Calculated properties

rhombohedral Bi2Te2Se [No. 160] by PBE+D3(BJ) -> a-axis length 4.309 Å, length of lattice vector c 29.52 Å, ρ_calc 7.893 g/cm³, average nearest-neighbor distance 3.023 Å, shortest center-to-vertex distance in the Bi coordination polyhedron 2.909 Å, d_max from Bi to its first coordination shell 3.264 Å [experiment: Bi2Te2Se (kawazulite, R-3m): density 8.08 g/cm³ (calculated from X-ray cell)]
monoclinic niobium vanadium oxide (NbVO5) [No. 9] by GGA-PBE -> a-axis length 12.44 Å, unit-cell parameter b 4.841 Å, length of lattice vector c 5.589 Å, ρ_calc 4.553 g/cm³, average nearest-neighbor distance 1.785 Å, β (conventional cell) 103.9 °
monoclinic AlIn2PAs2 [No. 8] by GGA-PBE -> a-axis length 13.92 Å, unit-cell parameter b 4.210 Å, length of lattice vector c 5.957 Å, ρ_calc 4.597 g/cm³, average nearest-neighbor distance 2.486 Å, β (conventional cell) 115.2 °
Nb [Im-3m] by GGA-PBE -> a-axis length 3.306 Å, ρ_calc 8.542 g/cm³, average nearest-neighbor distance 2.863 Å, shortest center-to-vertex distance in the Nb coordination polyhedron 2.863 Å, d_max from Nb to its first coordination shell 2.863 Å [experiment: a = 3.3 Å (body-centred cubic, 300 K, X-ray diffraction), density 8.57 g/cm³ (at STP)]
orthorhombic AlB3N4 [No. 25] by rev-vdW-DF2 -> a-axis length 2.646 Å, unit-cell parameter b 6.387 Å, length of lattice vector c 4.717 Å, ρ_calc 2.404 g/cm³, average nearest-neighbor distance 1.503 Å, shortest center-to-vertex distance in the N coordination polyhedron 1.369 Å
cubic Zn-Pb compound ZnPb3 [No. 225] by GGA-PBE -> a-axis length 7.717 Å, ρ_calc 9.928 g/cm³, average nearest-neighbor distance 3.342 Å, minimum distance from Pb to any other atom 3.342 Å
monoclinic MoNbTi2Zr4Si8 [No. 8], -1.6% [010] uniaxial strain by GGA-PBE -> a-axis length 10.35 Å, unit-cell parameter b 7.358 Å, length of lattice vector c 8.542 Å, ρ_calc 5.588 g/cm³, average nearest-neighbor distance 2.530 Å, shortest center-to-vertex distance in the Mo coordination polyhedron 2.644 Å
tetragonal barium manganese tin oxide (BaMn2SnO6) [No. 123], at 1.5 GPa by GGA-PBEsol -> a-axis length 3.838 Å, length of lattice vector c 7.611 Å, ρ_calc 6.840 g/cm³, average nearest-neighbor distance 2.054 Å, shortest center-to-vertex distance in the O coordination polyhedron 1.866 Å, d_max from O to its first coordination shell 1.940 Å
trigonal Mg3S2Se [No. 164] by LDA -> a-axis length 3.692 Å, length of lattice vector c 9.045 Å, ρ_calc 3.359 g/cm³, average nearest-neighbor distance 2.599 Å, shortest center-to-vertex distance in the Se coordination polyhedron 2.659 Å, d_max from Se to its first coordination shell 2.659 Å
tetragonal tantalum vanadium oxide (TaVO5) [No. 107], at 6 GPa by GGA-PBEsol -> a-axis length 5.068 Å, length of lattice vector c 8.891 Å, ρ_calc 4.536 g/cm³, average nearest-neighbor distance 1.775 Å, shortest center-to-vertex distance in the Ta coordination polyhedron 1.850 Å, d_max from Ta to its first coordination shell 1.907 Å
monoclinic ordered Ge0.5Si2.5N4 [No. 6], +1.2% [001] uniaxial strain by GGA-PBEsol -> a-axis length 7.670 Å, unit-cell parameter b 2.934 Å, length of lattice vector c 7.795 Å, ρ_calc 3.561 g/cm³, average nearest-neighbor distance 1.745 Å, shortest center-to-vertex distance in the N coordination polyhedron 1.726 Å
tetragonal CuLaOSe [No. 129] by GGA-PBE -> a-axis length 4.075 Å, length of lattice vector c 8.833 Å, ρ_calc 6.734 g/cm³, average nearest-neighbor distance 2.455 Å, shortest center-to-vertex distance in the Se coordination polyhedron 2.525 Å, d_max from Se to its first coordination shell 2.525 Å [experiment: a = 4.067, c = 8.797 Å (powder, X-ray diffraction)]